TaRhCo4 intermetallic in F-43m; r²SCAN; density of states within about 0.4 eV of the Fermi level 1.030 states/eV per atom; spin polarisation near the Fermi level -59.69 %; largest spin moment on one atom 1.869 μB
iron aluminum silicide Fe2Al3Si in Fd-3m, antimony on the iron site, site fraction 1/8; PBEsol; substitution energy 3.96 eV
GdPdAl intermetallic in P-62m, (10-10) slab, d_slab = 18.5 Å; PBEsol; density of states within about 0.2 eV of the Fermi level 0.849 states/eV per atom; spin polarisation near the Fermi level -10.22 %; largest spin moment on one atom 7.013 μB
MnSbSe2Br in Pnma; r²SCAN (remark: not the ground state); volume 26.0 Å³ per atom [expt.: volume = 25.57 Å³/atom (diffraction)]
Zn3Al intermetallic in P4/mmm, neutral aluminum vacancy defect, supercell of 32 atoms; PBEsol; density of states within about 0.4 eV of the Fermi level 0.281 states/eV per atom
La2PdNiCu intermetallic in P21/m, (010) slab, d_slab = 8.3 Å; HSE06 (remark: doubtful: it includes the strain energy of another functional's geometry); surface energy 1.07 J/m²
BaPtAl2 intermetallic in Cmcm, (001) slab, d_slab = 7.3 Å; r²SCAN; mean distance to the nearest neighbour 2.687 Å; distance between the film's outermost nuclei 5.932 Å; shortest distance between two atoms 2.473 Å
Mg3BN3 (magnesium boron nitride) in P4/mmm, phosphorus on the boron site, site fraction 1/8; PBEsol (remark: doubtful: the moment doesn't fit the electron count, so bands are partly filled on this k-mesh); net spin moment of the cell 1.333 μB; largest spin moment on one atom 0.119 μB
GaBNP(11-20) surface in P3m1, d_slab = 6.4 Å; HSE06; surface energy 1.07 J/m²
KTlCdSiS4 in I222; SevenNet-l3i5+D3(BJ) (machine-learned potential); volume 24.0 Å³ per atom
BaZnO2 (barium zincate) in P3121; HSE06; bulk modulus 92 GPa
Cu2SnS3 (dicopper tin trisulfide) in Imm2, (010) slab, d_slab = 11.4 Å; HSE06; calculated smallest direct gap 0.848 eV